Simulation summary

compound; space group; case; method; remark; calculated band-gap energy [eV]; experiment
ScCoC2; Amm2; on the lattice of YCoC2; revTPSS; -; 0.00; -
Cu2S; Pn-3m; -; r2SCAN0; -; 3.60; Cu2S (phase not stated): band gap = 1.2 eV (0 K)
MgAl2SeS3; Cm; -; hybrid DFT (HSE06); -; 3.53; -
T′-phase La2CuO4; -; -2% (001) biaxial strain; PBEsol+DMFT; -; 0.00; -
Ni3AgAu2In6; R-3; +4.5% (0001) biaxial strain; DFT (PBEsol); -; 0.00; -
CaRhO6I; P312; -; hybrid DFT (HSE06); -; 3.31; -
chalcopyrite AgAlSe2; I-42d; uniaxially strained by +2% along [001]; GLLB-SC; -; 2.56; unstrained AgAlSe2 (chalcopyrite, I-42d): band gap = 2.55 eV
C54 TiSi2; -; uniaxially strained by -1.2% along [001]; DFT (PBEsol); -; 0.00; unstrained TiSi2 (Fddd): band gap = 0 eV (a metal, no gap)
ScAgCuIn; F-43m; +1% (001) biaxial strain; hybrid DFT (HSE06); -; 0.00; -
Li3Y2ScS3Te3; P31m; -; hybrid DFT (HSE06); -; 2.28; -
Cd2MgSSe2; P3m1; -; DFT (r2SCAN); -; 1.54; -
Pb2AlTaO6; Fm-3m; -2% (001) biaxial strain; OFR2; -; 2.60; -
Cu3SbS2Te2; Cmm2; same cell size and shape as Cu3VS2Te2; hybrid DFT (HSE06); -; 0.00; -
Li2BeSnSe4; I-4; -; hybrid DFT (HSE06); -; 2.82; -
TaSbO5; P4/n; -; optB88-vdW; -; 1.95; -
MgCd4SeS4; I-4; -; GW (G0W0@PBEsol); -; 2.17; -
Pt3Ag2; P-3m1; -; DFT-LDA; -; 0.00; -
MgCd3S2Se2; Pm; -; RS-DDH; -; 2.45; -
monoclinic ZrO2; -; -; HSE03; -; 4.93; band gap = 5.3 eV
TiZr3SSe7; P3m1; +1% (0001) biaxial strain; HSE06+D3; -; 0.83; -
SrSnO2; Pmmn; -; hybrid DFT (HSE06); -; 1.81; -
InAl4N5; R-3m; +1.6% (0001) biaxial strain; DSH; doubtful: differences from other cells or methods may come from unequal k-meshes, smearings or other settings; 4.58; Al0.8In0.2N (alloy, P63mc): band gap = 4.24 eV (film, along c, 300 K, spectroscopic ellipsometry)
2H-YCuO2; -; -1% (0001) biaxial strain; QSGW; -; 5.22; unstrained YCuO2 (phase not stated): optical gap = 3.5 eV
LiHg2TlS4; I-42m; -; MS2; -; 0.69; -
Ga2Al3As5; Cm; at a pressure of 2 GPa; hybrid DFT (HSE06); -; 2.02; -
Sr3GeO5; P-43m; at a pressure of 20 GPa; DFT-LDA; -; 2.61; -
CoPt3; R-3m; -; hybrid DFT (HSE06); -; 0.00; -
LuTaN2; P63/mmc; -; HISS; doubtful; 0.26; -
Mo2ZrN; Cmmm; same cell size and shape as Hf2ZrN; hybrid DFT (HSE06); -; 0.00; -
CoTiNi2N; P4/mmm; on the lattice of CoPtNi2N; MS0; -; 0.00; -
BaHgO2; P63/mmc; -; DFT-LDA; -; 2.27; -
Au5Cd; P-62m; -; hybrid DFT (HSE06); -; 0.00; -